Simulation summary

OFR2 gives Pd2AuTe6 in P-31m (P-31m order with 33% unlike pairs) a density of states within about 0.4 eV of the Fermi level of 0.532 states/eV per atom.
PBEsol predicts that HgSnAs2 in Pmn2_1 has a volume of 28.5 Å³ per atom.
r2SCAN gives Sn4PbMgSe6 in C2/m a volume of 26.9 Å³ per atom.
MACE-MPA-0 (machine-learned potential) gives GaScO3 in R3m a volume of 12.0 Å³ per atom.
r2SCANh predicts that IrSbTe in P2_13 (-1% biaxial strain in the (111) plane) has a computed band gap of 1.35 eV.
BEEF-vdW predicts that Eu2AuZn2Sb3 in P6_3/mmc (at 0.5 GPa) has a density of states within about 0.4 eV of the Fermi level of 1.395 states/eV per atom, a spin polarisation near the Fermi level of 91.65 % and a largest spin moment on one atom of 6.621 μB.
HSE06+D3 gives stibnite diantimony trisulfide (+1.5% shear strain between [001] and [010]) a computed band gap of 1.86 eV. When unstrained Sb2S3 (orthorhombic stibnite, Pnma) is measured, the band gap is 1.7 eV (single crystal, optical absorption).
BEEF-vdW predicts that CCl3F3Pb in C2/m (remark: doubtful: it includes the strain energy of another functional's geometry) has a formation energy of -1.10 eV per atom.